Q: What does PET-OMat-S (machine-learned potential) give for ST12 germanium?
A: The cell volume per atom is 21.6 Å³ per atom.
When it is measured, the volume is 20.45 Å³/atom (diffraction).

Task: estimate the r2SCAN result for Ag3TeF (No. 146).
Answer: cell volume per atom 21.5 Å³ per atom